Simulation summary

Ba2ZrS4 [I4/mmm, no. 139], -1% biaxial strain in the (001) plane | DFT (PBE) | calculated lowest direct band-gap energy E_dir 0.659 eV
SnGeTiSiO8 [Imm2, no. 44] | RPBE (remark: doubtful: it includes the strain energy of another functional's geometry) | enthalpy of formation -1.93 eV/atom
InGa2AlSe4 [P3m1, no. 156], +2% biaxial strain in the (0001) plane, other dimensions held | DFT (LDA) | conduction-band effective mass 0.08 m_e
Ca4PNbS8 [C2/m, no. 12] | PET-MAD-S 1.6 (machine-learned potential) | cell volume per atom 22.6 Å³/atom
Pt4GeSi [Pmn21, no. 31] | SevenNet-0 (machine-learned potential) (remark: doubtful: it relaxed to a cell whose proportions differ from the given one's by over 8%; without LO-TO splitting) | highest phonon wavenumber at q = 0 (without LO–TO splitting) 393 cm^-1
copper [Fm-3m, no. 225] | DFT (PBEsol) | mean density of states in a window of roughly ±0.2 eV centred on E_F 0.296 states/eV per atom | mean Fermi velocity ⟨v_F⟩ 10.98 10⁵ m/s | Voigt–Reuss–Hill shear modulus 58.97 GPa | polycrystalline Young's modulus (Hill) 158.2 GPa | C11 206.2 GPa | C12 146.2 GPa [experiment: shear modulus 48.3 GPa (293 K, 99.9% purity), Young's modulus 123 GPa (approximate), C11 168 GPa (fcc, single crystal), C12 121 GPa (fcc, single crystal, 298 K)]
Co4HfZrSi4 [Cmmm, no. 65], +1.5% biaxial strain in the (001) plane | DFT (PBE) (remark: doubtful: the k-mesh, or the interpolation on it, may be too coarse) | mean density of states in a window of roughly ±0.2 eV centred on E_F 0.501 states/eV per atom
Sn2BiTaO6 [Fm-3m] | DFT (PBE) | calculated density 7.641 g/cm³ | mean NN distance 2.225 Å | length of lattice vector a 8.567 Å | mean distance between the tin site and the 12 closest atoms 3.033 Å
CsKClI [R3m, no. 160], +1.12% shear strain between [1-100] and [0001] | DFT (PBE) | calculated electronic band gap 3.79 eV
NbTiN2 [P4/mmm, no. 123], +2% biaxial strain in the (100) plane | rev-vdW-DF2 | cell volume per atom 10.5 Å³/atom
zinc-blende cadmium selenide | PBE+D3(BJ) | bulk modulus K 49 GPa [experiment: CdSe (wurtzite, P63mc): bulk modulus 53 GPa]
D022 titanium trialuminide, -1.6% uniaxial strain along [110] | EAM (force field) (remark: doubtful: it relaxed to a cell whose proportions differ from the given one's by over 8%) | lowest zone-centre optic mode frequency (negative when imaginary) 157.9 cm^-1
BiFeO2S [Pmm2, no. 25] | optB88-vdW | calculated electronic band gap 0.00 eV
BeZnSe2 [P3m1, no. 156] | PET-MAD-S 1.6 (machine-learned potential) | cell volume per atom 20.0 Å³/atom
rock-salt lanthanum phosphide [Fm-3m, no. 225], -2.4% biaxial strain in the (001) plane | RPBE | cell volume per atom 27.4 Å³/atom [experiment: unstrained LaP (Fm-3m): volume 27.34 Å³/atom (diffraction)]
Na2NiF6 [Fm-3m, no. 225] | DFT (PBE) | calculated electronic band gap 1.52 eV
TaCr5N6 [P-6m2, no. 187], -1.5% biaxial strain in the (0001) plane | DFT (PBEsol) | mean density of states in a window of roughly ±0.4 eV centred on E_F 0.613 states/eV per atom
TiVC [P3m1, no. 156] | DFT (PBEsol) | mean density of states in a window of roughly ±0.2 eV centred on E_F 1.101 states/eV per atom | mean Fermi velocity ⟨v_F⟩ 2.174 10⁵ m/s
VWN2Se2 [P4/mmm, no. 123], -1.5% biaxial strain in the (001) plane | DFT (PBE) | net magnetization 0.16 μB per atom
CSi2 [C2/m, no. 12], -2.4% biaxial strain in the (100) plane | MEAM (force field) | E_strain 11.27 meV/atom | mean in-plane stress σ_∥ (positive = tensile) -5.977 GPa
ScInN2 [R-3m], +1.5% uniaxial strain along [1-100] | HSE06+D3(BJ) | calculated electronic band gap 2.96 eV
FeCo2Ni [P4/mmm, no. 123], on the lattice of FePt2Ni | DFT (r2SCAN) | net magnetization 1.95 μB per atom
Cd3In2GeO8 [Cm, no. 8] | MACE-MPA-0 (machine-learned potential) (remark: without LO-TO splitting) | highest phonon wavenumber at q = 0 (without LO–TO splitting) 677 cm^-1
ThRu2Ge2 [I4/mmm, no. 139] | SevenNet-0 (machine-learned potential) | Voigt–Reuss–Hill shear modulus 31.31 GPa | polycrystalline Young's modulus (Hill) 87.58 GPa | C11 201.1 GPa | C12 112.4 GPa | C13 116.5 GPa | C33 199.4 GPa